r2SCAN meta-GGA predicts that C3 Ge4 Mn6 Th4 (C2/m) has a volume of 17.5 Å³ per atom.

DFT (PBE) gives Fe1 H3 Y1 (Pm$\bar{3}$m) a largest atomic moment of 1.44 μB, a magnetisation of 0.00 T, a size of the spin polarisation at Fermi level of 0.0 % and a lead of parallel spins over the best other order of -113 meV per magnetic atom.

r2SCAN+rVV10 predicts that LaRuSi (P4/nmm) has a formation energy of -0.84 eV per atom.

DFT (PBE) gives Cs1 F6 Sb1 (R$\bar{3}$) a formation energy of -2.57 eV per atom.

r2SCAN meta-GGA gives U2CoOs (C2) (no spin) a shear modulus of 46.4 GPa and a Young's modulus of 130 GPa.

r2SCAN meta-GGA predicts that CmF3 (P63/mmc) has a formation energy of -4.24 eV per atom.

r2SCAN meta-GGA predicts that Cu2 La4 Mg7 Y7 (P4mm) (without spin polarization) has a volume of 27.9 Å³ per atom.

r2SCAN meta-GGA gives Cs1 Fe2 K1 O4 (P222$_{1}$) a volume of 17.1 Å³ per atom.

r2SCAN+rVV10 gives C1 Cl2 Ta2 (R$\bar{3}$m) (without spin polarization) a formation energy of -1.14 eV per atom.

r2SCAN meta-GGA predicts that Bi1 Cu1 Fe2 Pb1 Se6 (Cm) has a magnetic moment of 0.00 μB per atom.

r2SCAN+rVV10 predicts that B1 F7 Sn2 (P1) has a magnetic moment of 0.00 μB per atom.

DFT (PBEsol) gives Al1 Ge1 H2 Ti6 (Fm$\bar{3}$m) a magnetic moment of 0.00 μB per atom.

r2SCAN+U gives Co1 F6 Ge1 (R$\bar{3}$) a formation energy of -2.58 eV per atom.

r2SCAN+rVV10 gives ThXeO4F4 (F-43m) a density of 2.69 g/cm³, an energy above competing phases of 979 meV/atom and a cohesive energy of 3.42 eV/atom.

r2SCAN+rVV10 predicts that Br5 K1 Tc1 (C2/m) (remark: the magnetic order is undecided) has a largest atomic moment of 2.17 μB, a magnetisation of 0.17 T, a size of the spin polarisation at Fermi level of 96 % and a lead of parallel spins over the best other order of 0.0 meV per magnetic atom.

r2SCAN meta-GGA predicts that Au1 Cu1 Rb2 Se2 (P2/m) has a formation energy of -0.84 eV per atom.

r2SCAN+U predicts that Ce3AcTe2F8 (Pmc21) has a formation energy of -3.89 eV per atom.

r2SCAN+U gives Cr2 O8 Sr3 (C2) a density of 4.57 g/cm³ and an energy above competing phases of -20 meV/atom.

r2SCAN+U gives TlFe(SeO4)2 (P321) (remark: the magnetic order is undecided) a magnetic moment of 0.42 μB per atom.

r2SCAN+D4 gives Br3 C1 N1 Si1 (R3m) a volume of 31.5 Å³ per atom.

r2SCAN+D4 gives C$_{6}$H$_{4}$O$_{4}$S$_{2}$ (P1) a formation energy of -0.46 eV per atom.

r2SCAN+rVV10 predicts that Cl1 F1 Pd1 (I4$_{1}$) has a magnetic moment of 0.00 μB per atom.

r2SCAN+U predicts that Co2 F12 Rb5 (P4/m) has a volume of 17.3 Å³ per atom.

r2SCAN meta-GGA predicts that Br5 Cs2 Sr1 Tl1 (P2$_{1}$/m) has a volume of 40.2 Å³ per atom.

r2SCAN meta-GGA predicts that EuRuSi (P4/nmm) has a magnetic moment of 2.38 μB per atom.

r2SCAN meta-GGA gives Nb5 Ni2 Os11 (Cmmm) a density of 16.82 g/cm³, a cohesive energy of 7.40 eV/atom and a states at Fermi level of 0.877 per eV per atom.

r2SCAN meta-GGA predicts that RbLiMoO4 (I-4) has a density of 3.23 g/cm³, an energy above competing phases of -11 meV/atom and a cohesive energy of 5.07 eV/atom.

r2SCAN meta-GGA predicts that Ra2N2(CN2) (C2/m) has a volume of 21.2 Å³ per atom.

r2SCAN meta-GGA predicts that Hf1 O4 Ti1 (Pnc2) has a volume of 11.3 Å³ per atom.

r2SCANh predicts that Ba2 Cu2 S5 Th1 (C2/m) has a calculated band gap of 1.73 eV. In experiments on it, the band gap is 1.86 eV (single crystal, single-crystal optical measurement).

r2SCAN meta-GGA predicts that Dy4 Mg1 Sb5 (I4/m) has a density of Dy d states at the Fermi level of 0.18 per eV per Dy atom.

r2SCAN+rVV10 predicts that B2 TlCl has a density of 7.29 g/cm³, an energy above competing phases of -215 meV/atom and a cohesive energy of 3.05 eV/atom. Experiment gives it a density of 7 g/cm³ (cubic, 293 K) and a cohesive energy of 2.6 eV per atom.